SmPd2Al3 [P6/mmm]
functional: BLYP
volume: 18.8 Å³/atom
experimental value: volume = 17.76 Å³/atom (diffraction)

cubic uranium trisilicide [Pm-3m]
functional: DFT (r2SCAN)
volume: 16.1 Å³/atom
experimental value: volume = 16.44 Å³/atom (diffraction)

Heusler Rh2MnSn [Fm-3m]
functional: PET-OMat (a learned potential that was trained on PBE), at its own relaxed structure and not DFT's
volume: 15.6 Å³/atom
experimental value: volume = 15.20 Å³/atom (diffraction)

L12-ordered CoPt<sub>3</sub>
functional: DFT-PBE
volume: 14.7 Å³/atom
experimental value: volume = 14.06 Å³/atom (diffraction)

orthorhombic dinickel silicide
functional: DFT (r2SCAN)
volume: 10.7 Å³/atom
experimental value: volume = 10.87 Å³/atom (diffraction)

pyrophanite (MnTiO3) [R-3]
functional: MS2
volume: 10.7 Å³/atom
experimental value: volume = 10.89 Å³/atom (diffraction)

cubic ScCo<sub>2</sub> [Fd-3m]
functional: DFT-PBE
volume: 13.7 Å³/atom
experimental value: volume = 13.63 Å³/atom (diffraction)

monoclinic NaSmP<sub>2</sub>S<sub>6</sub> [P2<sub>1</sub>/c]
functional: rVV10
volume: 22.2 Å³/atom
experimental value: volume = 21.80 Å³/atom (diffraction)

CsBiGeS4 [P21/c]
functional: DFT (LDA)
volume: 26.7 Å³/atom
experimental value: volume = 28.72 Å³/atom (153 K, diffraction)

tetragonal PtHg<sub>2</sub> [P4/mmm]
functional: DFT-PBEsol
volume: 21.8 Å³/atom
experimental value: volume = 21.33 Å³/atom (diffraction)

orthorhombic Mg<sub>2</sub>Cu [Fddd]
functional: RPBE
volume: 18.9 Å³/atom
experimental value: volume = 18.22 Å³/atom (diffraction)

A15 V<sub>3</sub>Sn
functional: PET-OMATPES (a learned potential that was trained on r2SCAN), at its own relaxed structure and not DFT's
volume: 15.1 Å³/atom
experimental value: volume = 15.35 Å³/atom (diffraction)

fluorite thorium(IV) oxide
functional: r2SCAN+D4
volume: 14.6 Å³/atom
experimental value: volume = 14.57 Å³/atom (diffraction)

hcp Tm [P63/mmc]
functional: DFT-PBE
volume: 30.4 Å³/atom
experimental value: volume = 30.10 Å³/atom (diffraction)

tetragonal lanthanum oxytelluride [I4/mmm]
functional: DFT-PBE
volume: 22.6 Å³/atom
experimental value: volume = 22.13 Å³/atom (diffraction)

cubic dimagnesium silicide [Fm-3m]
functional: PET-MAD (a learned potential that was trained on r2SCAN), at its own relaxed structure and not DFT's
volume: 21.1 Å³/atom
experimental value: volume = 21.34 Å³/atom (diffraction)

K3SmGa3B12S12I [P6322]
functional: revTPSS
volume: 21.2 Å³/atom
experimental value: volume = 21.05 Å³/atom (293 K, diffraction)

trigonal bismuth tellurium iodide [P3m1]
functional: LAK
volume: 42.3 Å³/atom

monoclinic TaPt<sub>3</sub> [P2<sub>1</sub>/m]
functional: r2SCAN0
volume: 15.3 Å³/atom
experimental value: volume = 15.35 Å³/atom (diffraction)

half-Heusler hafnium nickel stannide
functional: r2SCANh
volume: 18.6 Å³/atom
experimental value: volume = 18.77 Å³/atom (diffraction)

D022 TaPd3 [I4/mmm]
functional: B3LYP
volume: 15.8 Å³/atom
experimental value: volume = 15.01 Å³/atom (diffraction)

orthorhombic lithium indium disulfide [Pna2<sub>1</sub>]
functional: PBE+D3
volume: 22.2 Å³/atom
experimental value: volume = 22.43 Å³/atom (diffraction)

perovskite YTiO<sub>3</sub>
functional: B3LYP
volume: 11.8 Å³/atom
experimental value: volume = 11.47 Å³/atom (127 K, diffraction)

K2Mo3O10 [C2/c]
functional: revPBE+D3
volume: 16.7 Å³/atom
experimental value: volume = 16.02 Å³/atom (diffraction)

cubic zirconium(IV) carbide
functional: DFT (LDA)
volume: 12.5 Å³/atom
experimental value: volume = 12.98 Å³/atom (298 K, diffraction)

pyrite-type ruthenium(IV) sulfide [Pa-3]
functional: PET-OMATPES (a learned potential that was trained on r2SCAN), at its own relaxed structure and not DFT's
volume: 14.9 Å³/atom
experimental value: volume = 14.72 Å³/atom (diffraction)

aragonite CaCO3 [Pnma]
functional: PBE0
volume: 11.4 Å³/atom
experimental value: volume = 11.35 Å³/atom (diffraction)

zircon-type dysprosium orthovanadate
functional: r2SCAN+D4
volume: 13.2 Å³/atom
experimental value: volume = 13.42 Å³/atom (diffraction)

triclinic strontium lithium aluminum nitride [P-1]
functional: vdW-DF-cx
volume: 11.5 Å³/atom

CsGdZnTe3 [Cmcm]
functional: r2SCAN+rVV10
volume: 36.0 Å³/atom
experimental value: volume = 35.98 Å³/atom (153 K, diffraction)

Rb [Im-3m]
functional: HSEsol
volume: 90.2 Å³/atom
experimental value: volume = 88.14 Å³/atom (77 K, diffraction)

orthorhombic EuBiW<sub>2</sub>O<sub>9</sub> [Pnma]
functional: DFT-PBEsol
volume: 13.9 Å³/atom
experimental value: volume = 13.99 Å³/atom (293 K, diffraction)